First-principles data

When fcc hafnium is calculated with AM05, the elastic Debye temperature is 220.5 K. In experiments on Hf (phase not stated), the Debye temperature is 252 K (low temperature limit).

We ran PBE on intermetallic Ag5CuSn2 (space group No. 71) and found that its volume is 20.1 Å³/atom.

We ran LDA on Al3AsSb2 (space group No. 44) and found that its longest distance from Sb to its first shell of neighbours is 2.653 Å.

When magnesium silver chloride (MgAg6Cl8) (space group No. 225) is calculated with PBEsol, the elastic constant C44 is 5.98 GPa.

When Li2ClBr (space group R-3m) (+1.5% shear strain between [1-100] and [0001]) is calculated with PET-OMat-S (machine-learned potential), the energy relative to the unstrained cell is 0.208 meV/atom and the shear stress is 0.235 GPa.

We ran PET-OMAD-S+D3(BJ) (machine-learned potential) on AlB3N4 (space group Imm2) and found that its volume is 9.7 Å³/atom.

We ran MACE-MPA-0 (machine-learned potential) on ZB gallium arsenide ((001)-plane biaxial strain: +3%) (remark: without LO-TO splitting) and found that its highest zone-center phonon frequency is 238 cm-1. In the lab, unstrained GaAs (F-43m) shows a highest zone-centre phonon of 267.5 cm⁻¹ (zone-centre TO phonon).

We ran GFN1-xTB (tight binding) on ZrSi3C4 (space group No. 156) and found that its volume is 12.8 Å³/atom.

When SiGe2P4 (space group P21/m) is calculated with LDA, the formation energy is 0.23 eV/atom.

We ran PET-OMat-S (machine-learned potential) on Si4GeSn3 (space group No. 8) ((001)-plane biaxial strain: +2.4%) and found that its energy relative to the unstrained cell is 8.826 meV/atom and its mean in-plane stress, positive in tension is 2.159 GPa.

We ran optB88-vdW on hexagonal-diamond Ge (space group P63/mmc) (remark: without LO-TO splitting) and found that its highest zone-center phonon frequency is 273 cm-1. In the lab, Ge (P63/mmc) shows a highest zone-centre phonon of 299 cm⁻¹ (4-layer polytype, powder, Raman).

When indium iron oxide (InFeO3) (space group No. 155) (+1.5% uniaxial deformation along [0001]) is calculated with PBE, the net magnetic moment is 0.00 μB/atom.

We ran PBE on CaHgGeSe3 (space group P-6) and found that its volume is 32.6 Å³/atom.

We ran PW91 on TiTaGe2Si2 (space group No. 22) (in the ZrTiGe2Si2 lattice) and found that its density of states within about 0.2 eV of the Fermi level is 0.346 states/eV per atom.

When scandium indium aluminum nitride (Sc2InAlN4) (space group No. 10) is calculated with PBEsol (remark: doubtful), the hole mass (harmonic mean over directions) is 0.449 m_e.

When strontium titanate (space group No. 194) is calculated with PBEsol, the lowest optical phonon at the zone centre (negative if imaginary) is -105.2 cm⁻¹.

When SnHfSrBaO6 (space group No. 47) (-1.6% uniaxial deformation along [010]) is calculated with r2SCAN, the volume is 13.9 Å³/atom.

When Ir2Ni2SiGe3 (space group Pm) (at 16 GPa) is calculated with PET-OMat-S (machine-learned potential), the volume is 13.3 Å³/atom.

When scandium indium gallium oxide (Sc2InGaO6) (space group No. 1) (P1 chemical order, 50% hetero-pairs) is calculated with r2SCAN (remark: doubtful: it includes the strain energy of another functional's geometry), the energy relative to the Cm order with 29% unlike pairs is -4.562 meV/atom.

We ran PBE on cubic lead titanate and found that its hole mass (harmonic mean over directions) is 0.448 m_e, its shear modulus (Hill average) is 91.02 GPa, its Young's modulus (Hill average) is 232.2 GPa, its elastic constant C11 is 282.5 GPa and its elastic constant C12 is 117.4 GPa. As measured, it has a C11 of 234 GPa (cubic paraelectric, 783 K). As measured, PbTiO3 (P4mm) has a Young's modulus of 81 GPa (298 K).

When a sheet of InSbSe2Te (on the lattice of BiSbSe2Te) is calculated with PBEsol (remark: doubtful), the ionization energy is 5.68 eV.

When BST50 (space group No. 225) ((001)-plane biaxial strain: +2.4%) is calculated with r2SCAN (remark: doubtful), the hole mass (harmonic mean over directions) is 1.200 m_e.

We ran r2SCAN on Li3NaH8N4 (space group No. 5) (remark: without LO-TO splitting) and found that its highest zone-center phonon frequency is 3492 cm-1.

We ran PBE on chalcostibite-type copper antimony diselenide ((010)-plane biaxial strain: -2.4%) and found that its longest distance from Se to its first shell of neighbours is 2.766 Å and its strain normal to the (010) plane is 1.795 %.

We ran PBEsol on intermetallic PdCo2 (space group No. 164) and found that its formation energy is 0.09 eV/atom.

We ran LDA on Cd2HgF6 (space group Immm) and found that its volume is 12.8 Å³/atom.

We ran r2SCAN on beta′-AgZn (space group Pm-3m) and found that its volume is 15.6 Å³/atom. As measured, it has a volume of 15.72 Å³/atom (diffraction).

When wurtzite aluminum arsenide (space group No. 186) ((10-10)-plane biaxial strain: -1%) is calculated with PBEsol, the volume is 22.7 Å³/atom. In experiments on unstrained AlAs (F-43m), the volume is 22.67 Å³/atom (diffraction).

When mercury cadmium zinc selenide (HgCd3Zn3Se7) (space group No. 160) is calculated with PBE+D3(BJ), the volume is 26.2 Å³/atom.

We ran SevenNet-0 (machine-learned potential) on iron bismuth tin oxide (FeBi2SnO6) (space group No. 8) (remark: not the ground state; without LO-TO splitting) and found that its highest zone-center phonon frequency is 597 cm-1.

We ran PBE+U on Rb2Co3HfF12 (space group R-3m) and found that its lattice constant a is 7.450 Å and its lattice constant c is 19.53 Å.

We ran PBEsol on lithium bismuth niobium oxide (LiBi2NbO6) (space group No. 6) ((010)-plane biaxial strain: +1%) and found that its lattice constant a is 5.441 Å, its lattice constant b is 3.709 Å, its lattice constant c is 8.123 Å, its density is 6.274 g/cm³, its mean distance to the nearest neighbour is 2.020 Å and its shortest distance from Li to its first shell of neighbours is 1.961 Å.